Computed values

tetragonal Ti2CuAl5 (#123) was studied in EAM (force field), where its volume per atom equals 16 Å³/atom. orthorhombic RbCa2TaO5 (#71) was studied in MACE-MPA-0 (machine-learned potential), where its volume per atom equals 15 Å³/atom. Sn2Si2CGe3 (Cm) was studied in DFT (LDA), where its volume per atom equals 21 Å³/atom. Within DFT-PBEsol, tetragonal TiNbMoAl (#99) is found to have a volume per atom of 16 Å³/atom. Within DFT-r2SCAN, triclinic Ca4Al3GaAs4O4 (#1) is found to have a volume per atom of 19 Å³/atom. Measurements on MgTe (P63mc) at ambient pressure find a volume of 33.00 Å³/atom (diffraction). Within DFT-HSE06, wurtzite MgTe (pressure: 2 GPa) is found to have a volume per atom of 32 Å³/atom. In the lab, unstrained AlAs (F-43m) shows a volume of 22.67 Å³/atom (diffraction). Within DFT-PBEsol, zinc-blende AlAs (ε_[110] = -3%, uniaxial) is found to have a volume per atom of 22 Å³/atom. Within DFT-PBEsol, tetragonal CaNiSi (#129) is found to have a volume per atom of 18 Å³/atom. orthorhombic Ca2ScO3 (#71) was studied in DFT-HSE06, where its volume per atom equals 13 Å³/atom. monoclinic Sr6SeTe5 (#12) was studied in PET-OMAD-S (machine-learned potential), where its volume per atom equals 35 Å³/atom. SnWS4 (P2/m) was studied in DFT (LDA), where its volume per atom equals 20 Å³/atom. Within SevenNet-0 (machine-learned potential), hexagonal MoNi2Al (#194) is found to have a volume per atom of 13 Å³/atom.